Computed values

HfTaN2 [No. 187] / PET-OMAD-S (machine-learned potential) (remark: without LO-TO splitting) / highest zone-center phonon 649 cm-1
HfCd3 [No. 139] / PBEsol / resistivity at 300 K 35.4 μΩ cm
BaAlSi [No. 187], on the lattice of BaAlGe / r2SCAN / calculated band gap 0.00 eV
HfZrTi2N4 [P4/mmm] / MACE-MPA-0 (machine-learned potential) / bulk modulus 259 GPa
NaCl-type potassium iodide / HSE06@PBE / calculated band gap 4.91 eV [measured: band gap = 6.0 eV (rocksalt)]
wurtzite zinc telluride [No. 186] / LDA / electron effective mass 0.08 m_e [measured: ZnTe (F-43m): electron mass = 0.12 m_e (weighted average over directions)]
B2NAs [No. 115], at 3 GPa / GFN1-xTB (tight binding) / calculated band gap 2.07 eV
layered lithium niobite, at 8 GPa / PBEsol / electron effective mass 1.61 m_e
ZnGeN2 [R-3m] / PET-OMAD-S (machine-learned potential) (remark: without LO-TO splitting) / highest zone-center phonon 618 cm-1 [measured: ZnGeN2 (Pna21): highest zone-centre phonon = 785.9 cm⁻¹ (single crystal, polarized micro-Raman)]
α-germanium(II) telluride, at 1 GPa / r2SCAN / volume 27.0 Å³/atom [measured: GeTe (Fm-3m) at ambient pressure: volume = 27.16 Å³/atom (diffraction)]
K4IF3 [No. 221] / PBE+D3(BJ) / transverse speed of sound in a polycrystal 2.182 km/s / elastic Debye temperature 237.0 K
HfMoCN [No. 156] / PBEsol / resistivity at 300 K 39.1 μΩ cm
WC-type tantalum(IV) carbide / PET-OMAD-S (machine-learned potential) / elastic constant C44 96.47 GPa / Poisson's ratio (Hill average) 0.295 / longitudinal speed of sound in a polycrystal 5.592 km/s / transverse speed of sound in a polycrystal 3.015 km/s / elastic Debye temperature 446.3 K [measured: TaC (face centered cubic, Fm-3m): Poisson's ratio = 0.24; TaC (phase not stated): Debye temperature = 489 K (powder, 7 to 273 K, bulk particles about 300 nm in size, X-ray diffraction)]
zinc-blende AlP [F-43m], +0.75% shear strain between [001] and [110] / PET-MAD-S 1.6+D3(BJ) (machine-learned potential) / mean lattice thermal conductivity at 300 K 123.1 W/(m K) / mean lattice thermal conductivity at 300 K with a single isotope of each element 123.1 W/(m K) [measured: unstrained AlP (cubic, F-43m): thermal conductivity = 92 W/(m K)]
rock salt strontium monoselenide, -1.5% biaxial strain in the (001) plane / PBEsol / density 4.756 g/cm³ / mean distance to the nearest neighbour 3.055 Å / shortest distance from Sr to its first shell of neighbours 3.055 Å / longest distance from Sr to its first shell of neighbours 3.115 Å / strain normal to the (001) plane 0.419 % [measured: unstrained SrSe (Fm-3m): density = 4.54 g/cm³]
carobbiite (potassium fluoride) / PBEsol / shear modulus (Hill average) 18.44 GPa / Young's modulus (Hill average) 46.91 GPa / elastic constant C11 72.75 GPa / elastic constant C12 15.08 GPa / elastic constant C44 13.56 GPa [measured: shear modulus = 16 GPa, Young's modulus = 41 GPa, C11 = 65.6 GPa (single crystal, 300 K), C12 = 14.6 GPa (NaCl type, single crystal, 298 K), C44 = 12.5 GPa (rocksalt)]
cadmium dichloride [No. 166], at 6 GPa / HSE06@PBE / calculated band gap 4.75 eV [measured: CdCl2 (R-3m) at ambient pressure: band gap = 6.4 eV (single crystal, near-normal-incidence reflectance)]
half-Heusler HfNiSn [F-43m] / PBEsol (remark: without LO-TO splitting) / highest zone-center phonon 230 cm-1
half-Heusler HfPtGe [F-43m] / LDA / volume 18.6 Å³/atom
w-boron nitride [No. 186], +2% biaxial strain in the (10-10) plane / PBEsol / volume 6.1 Å³/atom [measured: unstrained BN (F-43m): volume = 5.91 Å³/atom (diffraction)]
layered lithium cobalt dioxide [No. 166], -2% biaxial strain in the (10-10) plane / PBEsol (remark: doubtful) / calculated smallest direct gap 1.135 eV
GaAlO3 [No. 160], +0.5% biaxial strain in the (0001) plane / r2SCAN+D3(BJ) / calculated smallest direct gap 2.844 eV [measured: GaAlO3 (alloy, R-3c): band gap = 6.45 eV (film, XPS energy-loss onset)]
NbWCN [No. 156] / r2SCAN / resistivity at 300 K 29.5 μΩ cm
metallic silver / r2SCAN / volume 17.3 Å³/atom [measured: volume = 17.06 Å³/atom (diffraction)]
InGaAl2P4 [No. 111] / PET-OMAD-S (machine-learned potential) / elastic constant C44 49.71 GPa / Poisson's ratio (Hill average) 0.288 / Vickers hardness (empirical estimate) 5.737 GPa / longitudinal speed of sound in a polycrystal 6.045 km/s / transverse speed of sound in a polycrystal 3.296 km/s / elastic Debye temperature 393.6 K
cubic boron monoarsenide [No. 216], +3.6% uniaxial strain along [111], other dimensions held / PBEsol / lowest optical phonon at the zone centre (negative if imaginary) 643.0 cm⁻¹
ZrTi2B6 [No. 166] / PBEsol / formation energy -1.07 eV/atom
CsCl-type LiAg [Pm-3m], +1% biaxial strain in the (110) plane / PBEsol (remark: without LO-TO splitting) / highest zone-center phonon 346 cm-1
Al2AsP [P-4m2] / LDA / calculated band gap 1.08 eV
ordered Mg0.5Zn0.5Te [No. 115], -0.5% biaxial strain in the (001) plane / PBE+D3 / calculated smallest direct gap 1.508 eV
scheelite-type strontium molybdate(VI) [No. 88] / r2SCAN / electron effective mass 2.53 m_e
GaBP2 [No. 115], +3% biaxial strain in the (001) plane / PBEsol / elastic constant C33 190.6 GPa / elastic constant C44 96.01 GPa / energy relative to the unstrained cell 18.05 meV/atom / mean in-plane stress, positive in tension 5.982 GPa / Poisson's ratio (Hill average) 0.188 / longitudinal speed of sound in a polycrystal 7.457 km/s